DFT results

| Compound | Space group | Case | Functional | Remark | Result | measured |
|---|---|---|---|---|---|---|
| rubidium aluminum telluride RbAlTe2 | No. 140 | - | GW (G0W0 from r2SCAN) | - | theoretical energy band gap 3.20 eV | - |
| V2AlZn5 intermetallic | No. 21 | - | r²SCAN | - | mean atomic volume 14.6 Å³ per atom | - |
| ZrCu2Ga intermetallic | No. 194 | constrained to the ZrCu2Sn lattice | r²SCAN | - | electronic density of states near the Fermi level (within about 0.2 eV) 0.499 states/eV per atom | - |
| HfZrMn2Fe2P4 | No. 21 | - | TM | - | formation enthalpy -0.93 eV atom⁻¹ | - |
| cesium bisulfide | No. 11 | - | r2SCAN+D4 | - | mean atomic volume 30.5 Å³ per atom | - |
| Sc3InN4 | Cmmm | +1.5% biaxial strain in the (001) plane | HSE06 | - | theoretical E_g (direct) 1.818 eV | - |
| Be3SO2 | No. 36 | - | r2SCANh | - | theoretical energy band gap 6.69 eV | - |
| Hg2Zn2STe3 | Pm | at 4 GPa | Stillinger-Weber (force field) | without LO-TO splitting | ω_max(Γ) 418 1/cm | - |
| Sr2Ca2Mg2Sb3As | No. 8 | - | HSE06 | - | mean atomic volume 30.7 Å³ per atom | - |
| NiCu2Al intermetallic | No. 216 | constrained to the PtCu2Al lattice | PBEsol | - | theoretical energy band gap 0.00 eV | - |
| potassium thallium sulfide KTlS | No. 11 | - | PBEsol+D3(BJ) | - | formation enthalpy -0.81 eV atom⁻¹ | - |
| MnNi3Ga2 intermetallic | No. 164 | +0.75% isotropic strain within the (0001) plane | PBEsol | - | net magnetic moment μ 0.65 μB/atom | - |
| Sn2S2SeTe | No. 156 | - | rVV10 | - | electronic density of states near the Fermi level (within about 0.2 eV) 0.273 states/eV per atom; Voigt–Reuss–Hill shear modulus 13.87 GPa; aggregate Young's modulus Y (VRH) 36.68 GPa; C11 76.75 GPa; C12 39.52 GPa; C13 20.03 GPa | - |
| scandium copper tin sulfide ScCuSnS3 | No. 40 | - | PBEsol | - | softest optical mode frequency at q = 0 (negative if unstable) 35.06 1/cm | - |
| Nb4GePN2 | No. 187 | - | PBEsol | - | softest optical mode frequency at q = 0 (negative if unstable) 106.6 1/cm; e-ph resistivity at 300 K (I ∥ ab) 32.92 micro-ohm cm; phonon-induced electrical resistivity in the c direction at 300 K 35.34 micro-ohm cm; electron-phonon interaction constant lambda 0.807; conduction-electron mean free path at 300 K 3.637 nm | - |
| CdSiN2 | I-42d | at 20 GPa | r²SCAN | - | mean atomic volume 10.8 Å³ per atom | - |
| Ta2Rh intermetallic | No. 140 | - | PBEsol | without LO-TO splitting | ω_max(Γ) 334 1/cm | - |
| NbRhPtCu intermetallic | No. 119 | - | SevenNet-0 (machine-learned potential) | without LO-TO splitting | ω_max(Γ) 167 1/cm | - |
| Ge4SnTe5 | No. 166 | - | HISS+SOC | - | theoretical E_g (direct) 0.173 eV | - |
| Cs2Rb2TeHI | No. 44 | - | rev-vdW-DF2 | - | mean atomic volume 44.0 Å³ per atom | - |
| Cu2ZnSiS2Te2 | No. 5 | - | HSE06 | - | shortest Si–neighbor distance in the first coordination shell 2.168 Å; maximum distance from Si to its first-shell neighbors 2.168 Å | - |
| gold tin antimonide AuSnSb | No. 156 | 3 GPa | HSE06 | without LO-TO splitting | ω_max(Γ) 138 1/cm | - |
| nickel zirconium oxide NiZrO3 | No. 148 | +1% isotropic strain within the (10-10) plane | HSE06 | - | c 14.09 Å; mass per unit volume 5.711 g cm⁻³; mean nearest-neighbour (NN) spacing 2.038 Å; shortest O–neighbor distance in the first coordination shell 2.018 Å; maximum distance from O to its first-shell neighbors 2.208 Å; perpendicular strain ε_⊥ along the (10-10) normal -0.885 % | - |
| cesium zinc fluoride Cs2ZnF5 | No. 123 | (001) biaxial strain, ε_∥ = +2%, ε_⊥ = 0 | LDA | - | strain energy per atom 2.564 meV/atom; average in-plane normal stress (+ tensile, − compressive) 1.105 GPa | - |
| hcp elemental ruthenium | - | +1% [1-100] uniaxial strain | PBEsol | without LO-TO splitting | ω_max(Γ) 265 1/cm | - |
| MgGeP2O8 | C2/m | - | r²SCAN | doubtful | reciprocal of the direction-averaged inverse hole effective mass 1.852 mₑ | - |
| Li2Ga intermetallic | No. 63 | - | LDA | - | formation enthalpy -0.35 eV atom⁻¹ | formation enthalpy -73.8 kJ/mol (by direct reaction calorimetry) |
| MgZnO2 | P4/nmm | at 1.5 GPa | r²SCAN | - | mean atomic volume 9.4 Å³ per atom | - |
| cesium potassium selenide CsKSe | No. 216 | - | TASK | doubtful | reciprocal of the direction-averaged inverse hole effective mass 2.946 mₑ | - |
| scandium nickel silicide Sc2Ni2Si | No. 71 | -1.5% isotropic strain within the (001) plane | r²SCAN | - | lattice parameter a 3.851 Å; cell length b 4.896 Å; c 7.978 Å; mass per unit volume 5.198 g cm⁻³; mean nearest-neighbour (NN) spacing 2.473 Å; shortest Ni–neighbor distance in the first coordination shell 2.304 Å | - |
| yttrium orthoniobate | No. 13 | - | GW (G0W0 from r2SCAN) | - | theoretical E_g (direct) 5.548 eV | YNbO4 (monoclinic fergusonite, C2/c): band gap 4.55 eV (powder, UV-vis diffuse reflectance) |
| Ag2Ni2AsP | No. 99 | constrained to the Rh2Ni2AsP lattice | PBEsol+DMFT | - | theoretical energy band gap 0.00 eV | - |